Computed values

Compound & Space group & experiment & Method & V/N [A^3/atom] \\
\hline
tetragonal YCuP2 & I-4m2 & YCuP2 (Cmme): volume 17.13 Å³/atom (diffraction) & SOGGA11 & 18.5 \\